DFT results

At the r²SCAN, from the optical spectrum level, Pd6Se (Pnma) shows a plasma energy of the free electrons of 2.57 eV. At the r²SCAN+rVV10 with the gap of HSE06, with independent particles level, CuMg2AlSe4 (I-42m) shows a film's extinction coefficient k at 633 nm of 0.00 and a film's refractive index n at 633 nm of 2.37. At the DFT (r2SCAN) level, Ti2WGa (P4/mmm) shows a magnetic moment of 0.0 μB/atom. According to r²SCANh, Ca3In2O6 (Pmc21) has a calculated band gap of 3.7 eV. At the r²SCAN+U level, LuCu6O8I (Fm-3m) shows a shear modulus of 57 GPa and a Young's modulus of 153 GPa. According to DFT (r2SCAN), BaLaCu10 (Pmmm) has a volume of 16 Å³/atom. According to Boltzmann equation in r²SCAN, CuAlTeSe (Cc) has a share of the lattice thermal conductivity that is tunnelling between modes at 300 K by the Boltzmann equation in r2SCAN of 1.26 %, a ratio of the best direction's lattice thermal conductivity to the worst's at 300 K by the Boltzmann equation in r2SCAN of 1.17, a lattice thermal conductivity in its worst direction at 300 K by the Boltzmann equation in r2SCAN of 6.19 W/(m K), a mean width of the phonons, as a share of their frequency, at 300 K by the Boltzmann equation in r2SCAN of 1.55 % and a mean lattice thermal conductivity at 300 K by the Boltzmann equation in r2SCAN of 6.66 W/(m K). According to DFT (r2SCAN), NiCr2Te4 (Fd-3m) has a volume of 24 Å³/atom. At the DFT (r2SCAN) level, the (105) surface of BaCdBi2 (I4/mmm) shows a work function of 3.5 eV. According to r²SCAN+rVV10, GaAlTe3 (Cc) has a lattice thermal conductivity in its best direction at 300 K by the Boltzmann equation in r2SCAN of 4.87 W/(m K). According to DFT (r2SCAN), PtGaO4 (I41md) has a volume of 10 Å³/atom. At the r²SCAN+rVV10 level, K2CuTaSe4 (Fddd) (remark: without LO-TO splitting) shows a highest zone-center phonon of 295 cm-1. According to r²SCAN, intrinsic part, bands filled at 300 K, CdSbAs (R3m) has a spin Hall conductivity in r2SCAN of 313 ħ/e S/cm and a spin Hall conductivity in r2SCAN with the spin along its own flow of 292 ħ/e S/cm. According to DFT (r2SCAN), the Ho3CrO6(0001) surface (R-3) has a surface energy of 1.5 J/m2. At the r²SCAN+rVV10 level, the (010) surface of YSe2 (yttrium diselenide) (Immm) shows a surface energy of 0.5 J/m2. At the hybrid DFT (HSE06) level, Ba3BiRuIrO9 (Cc) shows a calculated least direct gap of 1.51 eV. At the r²SCAN with independent particles and r²SCAN's gap, where absorption reaches 1 per μm level, Cs4HfO4 (P21/c) (gap: own, wavelength: 532, thickness: 500) (remark: by direct transitions alone, 0.80 eV above the indirect gap) shows a photon energy at which absorption reaches 1 per μm of 4.18 eV. At the r²SCAN+rVV10 level, MgZr5N6 (C2/m) shows a resistivity times mean free path of 12.3 10⁻¹⁶ Ω m², a resistivity times mean free path, along the best axis of 9.7 10⁻¹⁶ Ω m², a resistivity times mean free path, along the worst axis of 17.2 10⁻¹⁶ Ω m² and a spin polarisation of the current, negative for the minority spin of 0.00 %. According to hybrid DFT (HSE06), TlYSe2 (R-3m) (temperature: 300) has a lattice thermal conductivity in its best direction at 300 K by the Boltzmann equation in HSE06 of 1.41 W/(m K), a mean lattice thermal conductivity with one isotope of each element at 300 K by the Boltzmann equation in HSE06 of 1.20 W/(m K), a share of the heat-carrying phonons' scattering that is by four-phonon collisions at 300 K by the Boltzmann equation in HSE06 of 23.7 %, a free path beyond which half of the heat is carried at 300 K by the Boltzmann equation in HSE06 of 4.5 nm, a lattice thermal conductivity along a at 300 K by the Boltzmann equation in HSE06 of 1.41 W/(m K) and a lattice thermal conductivity along b at 300 K by the Boltzmann equation in HSE06 of 1.41 W/(m K). At the derived from AMSET without the carriers' screening of phonons (r²SCAN's bands fitted to HSE06's, with spin-orbit coupling), and from the phonons' Boltzmann equation (r²SCAN) level, zircon-type yttrium orthovanadate shows a peak figure of merit with electrons at 900 K for the lattice scaled from 300 K of 0.0685. According to rev-vdW-DF2, ZrSBr (Pmmn) has a formation energy of -1.6 eV/atom. According to DFT (r2SCAN), YPd3Se4 (Pm-3n) has a density of 7.04 g/cm³, an energy above competing phases of 41 meV/atom, a cohesive energy of 4.21 eV/atom and a states at Fermi level of 0.39 per eV per atom. At the r²SCAN, for the best-conducting or the mean polarisation level, TiNbCu (P4/nmm) shows an energy of the lowest plasmon for the best-conducting or the mean polarisation of 12.20 eV. According to DFT (r2SCAN), UWO5 (Pcca) has a volume of 14 Å³/atom. According to r²SCAN+rVV10, Bi2Se (P-3m1) has a volume of 31 Å³/atom. According to DFT (r2SCAN), the La4IrO7(20-3) surface (C2/m) has a surface energy of 0.9 J/m2. When Cu5O2(PO4)2 (P-1) is measured, the volume is 11.35 Å³/atom (diffraction). At the r²SCAN+U level, Cu5O2(PO4)2 (P-1) shows a volume of 11 Å³/atom. At the PBEsol, from the optical spectrum level, Ga3Te (R-3m) (wavelength: 633, thickness: 10) shows a plasma energy of the free electrons of 7.51 eV. According to isotropic Eliashberg theory in r²SCAN, TiMo2B2 (P4/mbm) has a superconducting temperature by isotropic Eliashberg theory in r2SCAN, with any correction for spin-orbit coupling of 0.0 K. According to DFT (r2SCAN), the Hf2Co21B6(111) surface (Fm-3m) has a surface energy of 2.5 J/m2. At the r²SCAN+rVV10 level, HfTe5 (hafnium pentatelluride) (Cmcm) shows a shear modulus of 13 GPa and a Young's modulus of 33 GPa. At the Boltzmann equation in r²SCAN level, Cu2InBS4 (I-4) shows a share of the lattice thermal conductivity that is tunnelling between modes at 300 K by the Boltzmann equation in r2SCAN of 3.43 %, a ratio of the best direction's lattice thermal conductivity to the worst's at 300 K by the Boltzmann equation in r2SCAN of 1.03, a lattice thermal conductivity in its worst direction at 300 K by the Boltzmann equation in r2SCAN of 4.26 W/(m K), a mean width of the phonons, as a share of their frequency, at 300 K by the Boltzmann equation in r2SCAN of 3.57 % and a mean lattice thermal conductivity at 300 K by the Boltzmann equation in r2SCAN of 4.34 W/(m K).